Calculations on ordered GaTa₀.₂₅Nb₀.₇₅O₄ (No. 5) (uniaxially strained by -3.6% along [001]) with hybrid DFT (HSE06) yield a V/N of 10 Å3/atom.

With Stillinger-Weber (force field), we obtain for Cd2 Se3 Te3 Zn4 (No. 156) an incompressibility of 59 GPa.

With TPSS, we obtain for the Y-Ag-In compound Y₅AgIn₄ (No. 123) (remark: doubtful: it includes the strain energy of another functional's geometry) an E_f of -0.5 eV per atom.

With hybrid DFT (HSE06), we obtain for ordered LiGaSe₁.₅Te₀.₅ (No. 5) a V/N of 25 Å3/atom.

Calculations on the magnesium zinc oxide MgZn₂O₃ (No. 164) (under biaxial strain of +1.6% in the (0001) plane, other dimensions fixed) with PBEsol+U yield a calculated electronic band gap of 2.2 eV. Experimentally, MgZn2O3 (alloy, P63mc) has a band gap of 3.99 eV (film, optical transmission).

Calculations on the La-Zn-In compound LaZn₂In (No. 225) with DFT (PBEsol) yield an E_f of -0.4 eV per atom.

With hybrid DFT (HSE06), we obtain for the hafnium vanadium germanide Hf₂VGe₂ (No. 127) a calculated electronic band gap of 0.0 eV.

With DFT (LDA), we obtain for C₄H₁₂Cl₂PtS₂ (No. 14) (at 1.5 gigapascals) (remark: doubtful) a directionally averaged hole effective mass (harmonic mean) of 6.835 m₀.

With WC, we obtain for Cu2 Ge1 Hg1 S4 (No. 42) a calculated electronic band gap of 0.0 eV. Measurements on Cu2 Ge1 Hg1 S4 (high-temperature orthorhombic, Pmn21) find a band gap of 1.6 eV.

With HSE06+D3(BJ), we obtain for As5 S3 Sb1 Se6 (No. 8) (uniaxially strained by +1.5% along [100]) a calculated electronic band gap of 1.0 eV.

With DFT (LDA), we obtain for Rb2Ag2ZrSe4 (C222) (at 4 GPa) an effective mass of electrons of 0.31 m₀.

With WC, we obtain for Sc6Sb4SeS (C2) a density of electronic states g(E) within roughly 0.4 eV on either side of the Fermi level of 0.423 states/eV per atom.

With LDA+SOC, we obtain for the uranium cobalt phosphide UCoP₂ (No. 129) a total magnetic moment per atom of 0.2 μ_B/atom.

Calculations on the Mn-Ru-Co compound MnRu₂Co (No. 139) with DFT (PBEsol) (remark: not the ground state) yield a total magnetic moment per atom of 0.2 μ_B/atom.

With rev-vdW-DF2, we obtain for B2 Cd1 O4 (No. 87) a directionally averaged hole effective mass (harmonic mean) of 1.647 m₀.

With LDA (VWN), we obtain for CeCoSi (P4/nmm) (+1.5% uniaxial strain along [001]) a density of electronic states g(E) within roughly 0.2 eV on either side of the Fermi level of 2.893 states/eV per atom and a largest atomic spin magnetic moment of 0.000 μ_B.

Calculations on Hf2CAs (P63/mmc) with optPBE-vdW yield an E_f of -1.0 eV per atom.

With mBEEF, we obtain for Hf1 S2 Te2 W1 (No. 164) (at 4.5 gigapascals) a density of electronic states g(E) within roughly 0.4 eV on either side of the Fermi level of 0.419 states/eV per atom.

With hybrid DFT (HSE06), we obtain for the Au-Mg compound Au₃Mg₄ (No. 139) (biaxial ε∥ = +1.2%, (110) plane) a density of electronic states g(E) within roughly 0.2 eV on either side of the Fermi level of 0.272 states/eV per atom, an E_strain of 2.550 meV atom⁻¹ and an average in-plane stress (tensile positive) of 1.663 GPa.

Calculations on S2 Se4 Ti2 W1 (No. 156) with HSE06+D3(BJ) yield a calculated direct gap Eg,dir of 1.253 eV.

With BEEF-vdW, we obtain for the Ta-Ir-Rh-Co compound Ta₄IrRhCo₂ (No. 38) (remark: doubtful: it includes the strain energy of another functional's geometry) an E_f of -0.3 eV per atom.

With SCAN, we obtain for the calcium lanthanum yttrium telluride CaLaY₂Te₄ (No. 74) (Imma ordering, 62% unlike pairs) (remark: doubtful: it includes the strain energy of another functional's geometry) an E_f of -1.6 eV per atom.

Calculations on Bi2 Ge1 Se2 Te2 (No. 166) with PET-OMAD-S (machine-learned potential) (remark: doubtful: it relaxed to a cell whose proportions differ from the given one's by over 8%) yield an elastic stiffness constant C44 of 16.50 GPa, a polycrystalline Poisson's ratio ν (Hill average) of 0.393, a longitudinal sound velocity vl (polycrystalline) of 2.731 km/s, a polycrystalline transverse sound velocity of 1.146 km/s and an elastic Debye temperature θD of 128.1 K.

With MVS, we obtain for the Co-Pd-Zn compound CoPd₂Zn (No. 99) (biaxial ε∥ = +1.5%, (001) plane) a total magnetic moment per atom of 0.5 μ_B/atom.

Calculations on Mn3Ni2IrSi6 (C2/m) with DFT (r2SCAN) yield an elastic Debye temperature θD of 456.9 K.

With PET-OMat-S (machine-learned potential), we obtain for La4CuIn3 (P4/mmm) a lowest Γ-point phonon frequency excluding acoustic modes (imaginary reported as negative) of 37.10 cm-1.

With HISS, we obtain for O6 Ru1 Sr1 Te1 (No. 149) a calculated electronic band gap of 3.0 eV.

With mBJ, we obtain for the cadmium lead selenide Cd₃Pb₂Se₅ (No. 44) a calculated direct gap Eg,dir of 2.397 eV.

Calculations on ordered Sn₀.₂₅Ge₀.₇₅O₂ (No. 12) with DFT (PBEsol) yield a directionally averaged hole effective mass (harmonic mean) of 1.329 m₀.

With mTASK, we obtain for the Mn-Sn compound Mn₃Sn₂ (No. 62) (biaxial ε∥ = -1.5%, (001) plane) a density of electronic states g(E) within roughly 0.4 eV on either side of the Fermi level of 0.427 states/eV per atom, a spin polarization near the Fermi level of -47.44 % and a largest atomic spin magnetic moment of 3.677 μ_B. When unstrained Mn3Sn2 (Pnma) is measured, the ordered moment is 3 μB (powder, for Mn, neutron diffraction at low temperature).

With vdW-DF3-opt1, we obtain for the scandium hafnium zirconium nitride ScHfZr₂N₄ (No. 10) a density of electronic states g(E) within roughly 0.2 eV on either side of the Fermi level of 0.276 states/eV per atom.

With hybrid DFT (HSE06), we obtain for W6SnPb (Pm-3) a calculated electronic band gap of 0.0 eV.